DFT results

BaPrAlO4 (P212121)
functional: r²SCAN
bulk modulus: 118 GPa

Nb14C6NTe7Se7 (P3)
functional: r²SCAN+rVV10
formation energy: -0.80 eV per atom

Ca3Al2Si3O12 (Ia-3d)
functional: r²SCAN+U ΔSCF, scaled to measurement
energy of Ce³⁺'s lowest 4f-5d absorption: 2.72 eV
energy of Ce³⁺'s 5d-4f emission: 2.47 eV

Mg2AsCl (I-42d), (110) surface
functional: r²SCAN+rVV10
surface energy: 0.59 J/m²

GdAg15Hg8CdGe7Te16Se16 (P1)
functional: r²SCAN+rVV10
volume: 28.3 Å³ per atom

Hf3Mo9N16 (P2/m)
functional: r²SCAN
remark: the magnetic order is undecided
net magnetic moment: 0.04 μB per atom

AgSbS2 (silver antimony disulfide) (Pnma)
functional: r²SCAN+rVV10
density: 4.87 g/cm³
energy above competing phases: 103 meV/atom
cohesive energy: 3.19 eV/atom
experimental value: AgSbS2 (miargyrite, C2/c): density = 5.29 g/cm³ (calculated from X-ray cell)

AgAlSiTe4 (I-4)
functional: r²SCAN+rVV10
net magnetic moment: 0.00 μB per atom

Hf2ZrGe3 (Pnma)
functional: r²SCAN
bulk modulus: 135 GPa

Mn3ZnB4 (Pmmm)
functional: GGA-PBEsol
net magnetic moment: 0.00 μB per atom

SiS4 (P-4c2)
functional: r²SCAN
density: 1.33 g/cm³
cohesive energy: 3.62 eV/atom

Sr2Zr3N5 (P21/m)
functional: a learned potential, at 300 K with vibrations, on a structure that the potential relaxed and DFT didn't
volume at 300 K with vibrations by a learned potential: 13.99 Å³ per atom

Sn6SiO8 (F-43m)
functional: HSE
theoretical band gap: 2.25 eV

KPt2ZnGa2 (P4/nmm)
functional: r²SCAN+rVV10
density: 8.60 g/cm³
energy above competing phases: 70 meV/atom
cohesive energy: 3.95 eV/atom
states at Fermi level: 0.28 per eV per atom

CuHgPS4 (Pna21)
functional: HSE
theoretical least direct gap: 1.93 eV
theoretical band gap with spin-orbit coupling: 1.93 eV

LiCu4Mg10In5Te20 (I-4)
functional: r²SCAN+rVV10
density: 4.73 g/cm³
energy above competing phases: 19 meV/atom
cohesive energy: 3.19 eV/atom

NiSnSi2O6 (C2/c)
functional: r²SCAN+U
density: 4.71 g/cm³
energy above competing phases: 119 meV/atom

Cu3Au-type Pt3Sn
functional: r²SCAN
formation energy: -0.39 eV per atom
experimental value: formation enthalpy = -200 kJ/mol (give or take 0.022, at 298 K, by direct calorimetry)

arsenolite (As4O6) (Fd-3m)
functional: r²SCAN
net magnetic moment: 0.00 μB per atom

ordered ZnBe4Se3.5S1.5 (P2)
functional: r²SCAN+rVV10
electrons' least distance to the next band, among the states near their edge: 0.30 eV
electron mass in the lightest direction: 0.29 mₑ
electron mass in the heaviest direction: 0.48 mₑ
distance from the electrons' edge to the other spin's: 0.00 eV
electrons' distance to the next band at their edge: 0.31 eV
holes' least distance to the next band, among the states near their edge: 0.01 eV

ThTe (thorium monotelluride) (Fm-3m)
functional: r²SCAN
volume: 31.6 Å³ per atom
experimental value: ThTe (Pm-3m): volume = 27.96 Å³/atom (diffraction)

TaW3B4 (Pm)
functional: GGA-PBEsol
theoretical band gap: 0.00 eV

La3GeSe2(010) (Immm)
functional: r²SCAN
work function: 2.67 eV

Ga2GeTe (I-42d)
functional: r²SCAN+rVV10
formation energy: -0.23 eV per atom